Simulation summary

Within PET-MAD-S 1.6+D3(BJ) (machine-learned potential), trigonal MoWS2Se2 (space group #156) is found to have a V/N of 19.2 Å³ per atom.

Within HSE06@PBE, trigonal ZrHf2SSe5 (space group #156) is found to have a computed band-gap energy of 1.08 eV.

Within MACE-MPA-0 (machine-learned potential), rhombohedral Ba2SbTaO6 (space group #148) (remark: without LO-TO splitting) is found to have a maximum zone-center phonon frequency (no LO-TO splitting) of 724 cm⁻¹.

Within rSCAN, Sr2PbNbO6 (space group Fm-3m) (remark: doubtful: it includes the strain energy of another functional's geometry) is found to have a ΔE_f of -2.56 eV per atom.

Within PBE+SOC, a freestanding sheet of SnSb2Te4 is found to have an ionization energy of 4.74 eV.

monoclinic Zn3MgO4 (space group #6) was studied in RPBE, where its computed band-gap energy equals 1.33 eV. Measurements on Zn3MgO4 (alloy, P63mc) find a band gap of 3.83 eV (film, optical absorption).

antifluorite SnMg2 (at 2 GPa) was studied in r2SCAN meta-GGA, where its a equals 6.662 Å, its calculated density equals 3.759 g/cc, its mean nearest-neighbour distance equals 2.885 Å, its shortest Sn–X distance (X in the first shell) equals 2.885 Å, its longest Sn–X distance (X = first-shell neighbor) equals 2.885 Å and its dilatation ΔV/V equals -3.857 %. In the lab, SnMg2 (Fm-3m) at ambient pressure shows a = 6.765 Å (300 K) and a density of 3.53 g/cm³ (298 K).

Within rigid-ion Morse (force field), rhombohedral AlScO3 (space group #155) (+2.4% uniaxial strain along [0001]) is found to have an elastic strain energy of 5.275 meV per atom and a uniaxial tensile stress (negative in compression) of 7.040 GPa.

Within GGA-PBEsol, hexagonal InV2C (space group #194) (+3% uniaxial strain along [1-100]) is found to have a near-Fermi-level density of states (DOS, window half-width ≈ 0.2 eV) of 0.685 states/eV per atom, an elastic strain energy of 9.808 meV per atom and a uniaxial tensile stress (negative in compression) of 7.744 GPa.

orthorhombic AlGaCu2O4 (space group #58) (-4.5% biaxial strain in the (001) plane) was studied in GGA-PBEsol, where its CBM effective mass equals 0.66 m_e.

monoclinic W3V2 (space group #12) was studied in PET-MAD-S 1.6 (machine-learned potential), where its V/N equals 15.0 Å³ per atom.

Within GGA-PBEsol, monoclinic PtTi3Si4 (space group #6) (+2% biaxial strain in the (001) plane, other dimensions held) is found to have a near-Fermi-level density of states (DOS, window half-width ≈ 0.2 eV) of 0.668 states/eV per atom and an average in-plane stress (tensile positive) of 6.771 GPa.

Within DFT-LDA, tetragonal GeSiS4 (space group #115) is found to have a ΔE_f of -0.53 eV per atom.

YCo5 (space group P6/mmm) (-0.5% biaxial strain in the (0001) plane) was studied in vdW-DF-C09, where its net magnetic moment μ equals 1.09 μ_B/atom. In experiments on unstrained YCo5 (P6/mmm), the saturation moment per atom is 1.283 μB (powder, 4.24 K, magnetization in fields up to 70 kOe).

Within GGA-PBEsol, orthorhombic TiHfSr2O6 (space group #25) (+4.5% shear strain between [010] and [100]) (remark: doubtful) is found to have a harmonic mean of the directional hole effective masses of 1.276 m_e.

tetragonal AuPd6In (space group #123) was studied in r2SCAN meta-GGA, where its V/N equals 15.8 Å³ per atom.

Within GGA-PBEsol, ZrNbW2N4 (space group Pmm2) (-1.5% biaxial strain in the (001) plane) is found to have a V/N of 10.3 Å³ per atom.

Within GLLB-SC, Ag5PS4Cl2 (space group Amm2) is found to have a computed minimum direct band gap of 2.878 eV.

TiNi2In (space group Fm-3m) (+0.75% biaxial strain in the (001) plane) was studied in MACE-MPA-0 (machine-learned potential), where its V/N equals 14.4 Å³ per atom.

Zr3Ta3Ga4 (space group Amm2) was studied in GGA-PBE, where its longest Ga–X distance (X = first-shell neighbor) equals 2.884 Å.

shandite-type Sn2Ni3S2 (at 10 GPa) was studied in GGA-PBEsol, where its dilatation ΔV/V equals -8.550 %.

Within r2SCAN+rVV10, hexagonal GeS (space group #194) is found to have a ΔE_f of -0.12 eV per atom. As measured, GeS (Pnma) has a formation enthalpy of -69 kJ/mol, or -0.358 eV/atom (298 K).

Within r2SCAN meta-GGA, Ta6CN2 (space group P-31m) (P-31m order with 67% unlike pairs) is found to have a near-Fermi-level density of states (DOS, window half-width ≈ 0.4 eV) of 0.302 states/eV per atom and a ΔE vs. P312 order of 21.82 meV per atom.

Within DFT-LDA, Sn2PbSeTe2 (space group P3m1) (remark: without LO-TO splitting) is found to have a maximum zone-center phonon frequency (no LO-TO splitting) of 145 cm⁻¹.